| Compound | Symmetry | Case | Functional | Result | expt. |
|---|---|---|---|---|---|
| NbTaYLaO8 | P2 | - | GGA-PBEsol | lattice parameter a 5.188 Å; b-axis length 5.547 Å; c-axis length 5.374 Å; mass density 6.807 g/cm3; average distance from each atom to its closest neighbor 1.986 Å; angle β between the conventional lattice vectors a and c 96.69 degrees | - |
| TiTaC2 | Pmmn | +0.8% uniaxial strain along [100] | r²SCAN | lattice parameter a 3.137 Å; b-axis length 4.402 Å; c-axis length 6.199 Å; mass density 9.809 g/cm3; average distance from each atom to its closest neighbor 2.190 Å; shortest Ta–neighbor distance in the first coordination shell 2.195 Å | - |
| PbZrNAs | P3m1 | - | GGA-PBE | lattice parameter a 3.492 Å; c-axis length 8.752 Å; mass density 6.960 g/cm3; average distance from each atom to its closest neighbor 2.479 Å | - |
| GaCoMgO4 | Imma | - | PBE+U | lattice parameter a 5.860 Å; b-axis length 5.888 Å; c-axis length 8.318 Å | - |
| Al3Ti2C4 | P6_3/mmc | - | GGA-PBE | lattice parameter a 3.255 Å; c-axis length 21.34 Å; mass density 3.813 g/cm3; average distance from each atom to its closest neighbor 2.047 Å; shortest Al–neighbor distance in the first coordination shell 1.879 Å; longest Al bond length in the first coordination shell 2.047 Å | - |
| Zn2SnGeN4 | Pc | at 2.5 GPa | GGA-PBE | lattice parameter a 5.365 Å; b-axis length 5.683 Å; c-axis length 8.502 Å; mass density 6.240 g/cm3; average distance from each atom to its closest neighbor 1.942 Å; shortest Ge–neighbor distance in the first coordination shell 1.875 Å | - |
| ordered Ge2.5Si0.5C | R3m | biaxially strained by +1% in the (0001) plane | GGA-PBEsol | lattice parameter a 3.616 Å; c-axis length 35.78 Å; mass density 5.106 g/cm3; average distance from each atom to its closest neighbor 2.126 Å; shortest C–neighbor distance in the first coordination shell 1.981 Å; longest C bond length in the first coordination shell 2.168 Å | - |
| Al4CoLa | Pmma | - | GGA-PBEsol | lattice parameter a 7.627 Å; b-axis length 4.028 Å; c-axis length 6.924 Å; mass density 4.774 g/cm3; average distance from each atom to its closest neighbor 2.535 Å | a = 7.701, b = 4.082, c = 7.023 Å (diffraction, on the paper's own axes), density = 4.61 g/cm³ (orthorhombic) |
| AlGa2P3 | I-4m2 | +1% biaxial strain in the (001) plane | GGA-PBEsol | lattice parameter a 3.893 Å; c-axis length 16.18 Å; mass density 3.514 g/cm3; average distance from each atom to its closest neighbor 2.367 Å; shortest Al–neighbor distance in the first coordination shell 2.370 Å; longest Al bond length in the first coordination shell 2.370 Å | - |
| MnTa4S8 | P6_3/mmc | biaxially strained by +1.2% in the (0001) plane | GGA-PBE | lattice parameter a 6.764 Å; c-axis length 12.42 Å; mass density 6.987 g/cm3; average distance from each atom to its closest neighbor 2.488 Å; shortest S–neighbor distance in the first coordination shell 2.464 Å; longest S bond length in the first coordination shell 2.514 Å | - |
| Ga2FeCr | P4/mmm | ε_[110] = +0.8%, uniaxial | GGA-PBE | lattice parameter a 2.994 Å; c-axis length 5.991 Å; mass density 7.647 g/cm3; average distance from each atom to its closest neighbor 2.551 Å; shortest Cr–neighbor distance in the first coordination shell 2.666 Å; longest Cr bond length in the first coordination shell 2.995 Å | - |
| NdFeB3C | Pbam | - | GGA-PBE | lattice parameter a 5.755 Å; b-axis length 11.28 Å; c-axis length 3.686 Å | - |
| ordered Mg0.5Cd0.5S | R3m | - | GGA-PBEsol | lattice parameter a 4.065 Å; c-axis length 19.82 Å; mass density 3.527 g/cm3; average distance from each atom to its closest neighbor 2.465 Å; shortest Cd–neighbor distance in the first coordination shell 2.514 Å; longest Cd bond length in the first coordination shell 2.524 Å | - |
| Ni3PdRb2O6 | C2/m | - | PBE+U | lattice parameter a 10.52 Å; b-axis length 6.110 Å; c-axis length 7.335 Å; angle β between the conventional lattice vectors a and c 118.3 degrees | - |
| ordered Ga0.5Al0.5N | P3m1 | ε_[11-20] = -1%, uniaxial | GGA-PBEsol | lattice parameter a 3.146 Å; c-axis length 5.104 Å; mass density 4.766 g/cm3; average distance from each atom to its closest neighbor 1.906 Å; shortest Ga–neighbor distance in the first coordination shell 1.928 Å; longest Ga bond length in the first coordination shell 1.959 Å | - |
| OsNbO4 | Cmmm | ε_[100] = +1%, uniaxial | r²SCAN | lattice parameter a 6.896 Å; b-axis length 6.890 Å; mass density 8.495 g/cm3; average distance from each atom to its closest neighbor 2.011 Å; shortest O–neighbor distance in the first coordination shell 2.011 Å; longest O bond length in the first coordination shell 2.026 Å | - |